Calculations on rhodium aluminide in P3m1, #156 with DFT (r2SCAN) yield a (ρλ)_ab of 5.817 10⁻¹⁶ Ω m² and a ρλ figure of merit for c-axis transport of 20.83 10⁻¹⁶ Ω m².

With DFT (PBEsol), we obtain for zinc-blende CdTe in F-43m (+0.8% uniaxial strain along [110]) an incompressibility of 41 GPa. Experiment gives unstrained CdTe (F-43m) a bulk modulus of 42.1 GPa.

Calculations on PbSb2O6-type calcium metaantimonate in P-31m, #162 with DFT (PBEsol) yield a min. optical phonon freq. at Γ (imag. as negative) of 136.6 1/cm, an isotropic average of the lattice thermal conductivity tensor at 300 K of 10.85 W/mK, a basal-plane (⊥ c) lattice thermal conductivity at T = 300 K of 13.79 W/mK, a lattice thermal conductivity κL along c at 300 K of 4.982 W/mK and an orientation-averaged phonon thermal conductivity at 300 K for isotopically pure material of 10.96 W/mK.

Calculations on NbVCN in R3m, #160 with DFT (PBEsol) yield a (ρλ)_ab of 7.779 10⁻¹⁶ Ω m² and a ρλ figure of merit for c-axis transport of 15.07 10⁻¹⁶ Ω m².

With DFT (PBEsol), we obtain for ε-zirconium dihydride in I4/mmm, #139 a density of 5.780 g/cm³, a mean distance to the closest neighbouring atom of 2.065 Å, an a-axis length of 3.517 Å, a lattice parameter c of 4.331 Å and an average nearest-neighbor distance at the 8-coordinate Zr site of 2.065 Å. When ZrH2 (I4/mmm) is measured, the density is 5.6 g/cm³ (298 K) and a = 3.495, c = 4.463 Å (diffraction).

Calculations on γ-vanadium dihydride ((001) biaxial strain, ε = -1.5%) with PET-OMat-S (machine-learned potential) yield a V/N of 6 Å3/atom. As measured, unstrained VH2 (Fm-3m) has a volume of 6.49 Å³/atom (diffraction).

Calculations on AgCuI2 in P-4m2, #115 with DFT (PBEsol) yield a Debye temperature derived from elastic moduli of 142.5 K.

With PET-OMAD-S (machine-learned potential), we obtain for wurtzite indium antimonide a min. optical phonon freq. at Γ (imag. as negative) of 33.82 1/cm.